DFT results

With DD-r²SCANH, we obtain for AlSF (space group P-6m2, No. 187) a calculated band gap of 4.85 eV.

With r²SCAN+rVV10, we obtain for KBa2PCl2 (space group P63/mmc) a volume of 34.0 Å³/atom.

Calculations on BeGa2GeN4 (space group Pmn21) with a fit to the RPA's screening (on r²SCAN's bands) yield an inverse range of the screening of 1.43 Å⁻¹.

With r²SCAN, we obtain for BeZrI6 (space group Cm, No. 8) an energy of formation of -0.89 eV/atom.

With r²SCAN, we obtain for La2PdGa (space group Pmma, No. 51) a volume of 26.8 Å³/atom.

Calculations on FeCu2Al2 (space group I4/mmm) with r²SCAN yield a density of 6.52 g/cm³, an energy above competing phases of 22 meV/atom, a cohesive energy of 4.15 eV/atom and a states at Fermi level of 0.32 per eV per atom.

With r²SCAN+U, we obtain for Ca3V5O12 (space group R-3c, No. 167) a density of 3.93 g/cm³ and an energy above competing phases of -1 meV/atom.

Calculations on Ba2ScMoO6 (space group I4/mmm, No. 139) with r²SCAN+U yield a shear modulus of 88 GPa and a Young's modulus of 222 GPa.

With r²SCAN, we obtain for Zr3O (space group P6222) (no spin) a density of 6.69 g/cm³, a cohesive energy of 6.48 eV/atom and a states at Fermi level of 0.638 per eV per atom.

Calculations on Hf3Zr5O15 (space group P1) with DD-r²SCANH with spin-orbit coupling yield an excess of the least direct gap over the band gap by DD-r2SCANH of 0.14 eV.

With r²SCAN, we obtain for Sn5O6 (space group P-1) a volume of 18.0 Å³/atom.

With HSE06, we obtain for La4Ti3O12 (space group P21/c) a calculated band gap of 4.42 eV. In the lab, La4Ti3O12 (R-3) shows a band gap of 3.95 eV (powder, diffuse reflectance onset).

Calculations on Zr8C3N2 (space group C2/m, No. 12) with HSE06 yield a calculated band gap of 0.00 eV.

Calculations on (NO2)SbF6 (space group Cmmm, No. 65) with r²SCAN+rVV10 yield a density of 3.62 g/cm³, an energy above competing phases of -78 meV/atom and a cohesive energy of 3.62 eV/atom.

Calculations on a (310) slab of Mn5Si (space group C2/m, No. 12) with r²SCAN yield a work function of 4.54 eV.

With r²SCAN+rVV10, we obtain for a (0001) slab of RaPt2 (space group P6/mmm, No. 191) a work function of 1.71 eV.

With r²SCAN+rVV10, we obtain for a (011) slab of TiTa3S6 (space group Cmcm, No. 63) a work function of 4.56 eV.

Calculations on a (001) slab of CsV3O6 (space group P2_1/m, No. 11) with r²SCAN yield a work function of 1.51 eV.

Calculations on a (112) slab of Ta5Ge3 (space group I4/mcm, No. 140) with r²SCAN yield a surface energy of 2.11 J/m2.

With the study of doping limits (r²SCAN, against HSE06's band edges), we obtain for Zn2SiO4-I a p-type doping limit above the valence-band top of 1.06 eV.

Calculations on Ni4VW3O16 (space group P2, No. 3) with r²SCAN yield an energy above competing phases of 31 meV/atom.

With r²SCAN, we obtain for the (011) surface of La15TcO16Se4S8 (space group Pmm2) a surface energy of 0.83 J/m2.

Calculations on a (01-12) slab of YIrH6 (space group R-3m, No. 166) with r²SCAN yield an ionization energy of 6.28 eV.

With r²SCAN+rVV10, we obtain for RbSiH2F3 (space group R3m, No. 160) a density of 2.42 g/cm³, an energy above competing phases of 43 meV/atom and a cohesive energy of 4.04 eV/atom.

Calculations on SnV16S24 (space group P-1, No. 2) with HSE06 yield a calculated band gap of 0.61 eV.

With r²SCAN+rVV10, we obtain for TlGaTe2 (space group I4/mcm, No. 140) a volume of 30.6 Å³/atom. In the lab, it shows a volume of 30.48 Å³/atom (diffraction).

Calculations on nitrogen in an interstitial position in Sc9Ti11Si12 (space group P-62m, No. 189) with r²SCAN yield a binding energy of one added N atom of 3.77 eV, a volume that one added N atom takes up of -1.8 Å³ and a change of the cell's net moment with one N atom added of 0.05 μB.

With r²SCAN, we obtain for CsSc4FeIrTe2 (space group P4/mmm, No. 123) an energy of formation of -0.94 eV/atom.

Calculations on Nd2Sc13Hf15N30 (space group C2/m, No. 12) with r²SCAN yield a density of 9.31 g/cm³, an energy above competing phases of 19 meV/atom and a states at Fermi level of 0.23 per eV per atom.

With r²SCAN, we obtain for BiMn3(IO3)(SeO3)7 (space group P1, No. 1) a volume of 15.5 Å³/atom.

Calculations on a (010) slab of RbYGeO4 (space group Pnma, No. 62) with r²SCAN+rVV10 yield a surface energy of 0.55 J/m2.

With r²SCAN, we obtain for a neutral oxygen vacancy in Ba2LaSbO6 (space group C2/m, No. 12) a change of the net moment by a vacancy of 0.00 μB.